Simulation summary

Q: What does MACE-MPA-0 (machine-learned potential) give for nickel orthosilicate spinel?
A: The longitudinal sound velocity vl (polycrystalline) is 8.796 km/s, the speed of sound (shear waves, polycrystal) is 4.664 km/s and the elastic Debye temperature θD is 729.4 K.
In the lab, it shows a longitudinal speed of sound of 8.21 km/s (spinel, polycrystal, sample density 5.12 g/cm3), a transverse speed of sound of 4.5 km/s (spinel, polycrystal, sample density 5.12 g/cm3) and a Debye temperature of 708 K (single crystal, from elastic constants, mean sound speed from measured single-crystal elastic constants).

Q: What does DFT-PBEsol give for a neutral lanthanum vacancy in LaYO₃ (lanthanum yttrium oxide) (P6̄m2) (45-atom cell) (remark: doubtful: the moment doesn't fit the electron count, so bands are partly filled on this k-mesh)?
A: The calculated largest spacing between adjacent energy levels near the Fermi level is 2.445 eV and the calculated energy separation between the highest filled and lowest empty states is 0.000 eV.

Q: What does PET-OMat-S (machine-learned potential) give for the Ag-Al compound Ag₄Al₃ (R3̄m)?
A: The mean atomic volume is 17 Å³ per atom.

Q: What does DFT-PBEsol give for neutral hafnium on the titanium site in ordered Hf₀.₅Ti₀.₅Mn₂ (F4̄3m) (24-atom cell)?
A: The electronic DOS in a window of about ±0.4 eV centered on the Fermi energy is 1.205 states/eV per atom, the spin polarization P close to the Fermi level is 22.11 %, the net spin magnetic moment per cell is 9.655 μ_B and the maximum site-projected spin moment is 0.670 μ_B.

Task: estimate the GAM result for a neutral Ba vacancy (9-fold site) in Ba3Ru2O7 (I4/mmm) (24-atom cell).
Answer: electronic DOS in a window of about ±0.4 eV centered on the Fermi energy 0.295 states/eV per atom, spin polarization P close to the Fermi level -31.69 % and maximum site-projected spin moment 1.818 μ_B

Task: estimate the DFT-r2SCAN result for sulfur at the phosphorus position (site 2 of 3) in In₄Al₂P₃As₃ (Pmm2) (1 in 6).
Answer: energy of substitution 0.4 eV

Task: estimate the TM result for neutral hafnium on the tungsten site (site 1 of 2) in HfW₂TiO₈ (hafnium tungsten titanium oxide) (Imm2) (36-atom cell).
Answer: electronic DOS in a window of about ±0.4 eV centered on the Fermi energy 0.311 states/eV per atom

Q: What does r²SCAN+rVV10 give for a 2D sheet of CrGe₂F₆ (P1̄) (1 layer)?
A: The VBM depth below vacuum is 4.0 eV.

Task: estimate the r²SCAN+D3(BJ)-ATM+SOC result for a neutral Ca vacancy (16-fold site) in Ca3Ag2Al7 (R-3m) (48-atom cell, from the pure elements).
Answer: E_f 2.6 eV

Q: What does DFT-r2SCAN give for a neutral B vacancy (site 5 of 6) in B3P2Sb (P3m1) (48-atom cell) (remark: doubtful: the moment doesn't fit the electron count, so bands are partly filled on this k-mesh)?
A: The net spin magnetic moment per cell is 1.375 μ_B and the maximum site-projected spin moment is 0.213 μ_B.

Task: estimate the DFT-PBEsol result for a neutral C interstitial in Ag12Zn3Al (P4/mmm) (32-atom cell).
Answer: electronic DOS in a window of about ±0.4 eV centered on the Fermi energy 0.272 states/eV per atom

Q: What does DFT-r2SCAN give for the (100) surface of CuIn2AsS2 (I-4m2) (4.1 Å film)?
A: The mean nearest-neighbour distance is 2.391 Å, the film thickness (nucleus to nucleus) is 4.201 Å and the separation of the closest pair of atoms is 2.282 Å.

Task: estimate the DFT-HSE06 result for antimony at the sulfur position in stannite copper zinc silicon sulfide (1 in 16) (remark: doubtful: it includes the strain energy of another functional's geometry).
Answer: energy of substitution 2.6 eV

Task: estimate the DFT-HSE06 result for Ba₂InTe₄ (barium indium telluride) (P2₁/m).
Answer: calculated band-gap energy 0.0 eV

Task: estimate the SCAN+rVV10 result for NbMoWSSe₅ (Cm) (remark: doubtful: it includes the strain energy of another functional's geometry).
Answer: NbMo₂SSe₅–NbW₂SSe₅ mixing energy (Cm endmembers as reference) -1.264 meV/atom

Task: estimate the MACE-MPA-0 (machine-learned potential) result for TiFeAs (titanium iron arsenide) (P6̄2m).
Answer: mean atomic volume 14 Å³ per atom

Q: What does DFT (LDA) give for a neutral germanium vacancy in NaInGe (sodium indium germanide) (F4̄3m) (24-atom cell, from the pure elements)?
A: The E_f is 0.6 eV.

Task: estimate the DFT-HSE06 result for hafnium at the tantalum position (next to 4 Nb and 4 Ta) in ordered Ta₀.₆Nb₀.₄ (I4/mmm) (1 in 15).
Answer: electronic DOS in a window of about ±0.4 eV centered on the Fermi energy 1.137 states/eV per atom

Q: What does MS1 give for the Rh-Mg-In-Ga compound Rh₆Mg₄InGa (I4/mmm)?
A: The electronic DOS in a window of about ±0.4 eV centered on the Fermi energy is 0.396 states/eV per atom.

Task: estimate the HSE12 result for boron at the carbon position in V₄SnC₂Se (P6̄m2) (1 in 8).
Answer: electronic DOS in a window of about ±0.4 eV centered on the Fermi energy 0.281 states/eV per atom

Task: estimate the DFT-PBEsol result for GaAl₃PSb₃ (R3m).
Answer: elastic modulus C33 115.8 GPa, elastic modulus C44 27.27 GPa, Poisson's ratio from the Hill-averaged bulk and shear moduli 0.277, HV (empirical estimate) 4.527 GPa, longitudinal sound velocity vl (polycrystalline) 4.794 km/s and speed of sound (shear waves, polycrystal) 2.664 km/s

Task: estimate the DFT-HSE06 result for a neutral barium self-interstitial in BaYAgS₂Se (Cmcm) (36-atom cell, from the pure elements) (remark: doubtful: it includes the strain energy of another functional's geometry).
Answer: E_f 2.1 eV

Task: estimate the r²SCAN+rVV10 result for a neutral Sc vacancy (12-fold site) in Sc3CoIn2 (P4/mmm) (24-atom cell).
Answer: spin polarization P close to the Fermi level 11.80 %, net spin magnetic moment per cell 3.362 μ_B and maximum site-projected spin moment 1.557 μ_B

Task: estimate the DFT-HSE06 result for BaCaCdPAs(010) (Cmc2₁) (8.6 Å film) (remark: doubtful: it includes the strain energy of another functional's geometry).
Answer: surface energy γ 0.7 J/m^2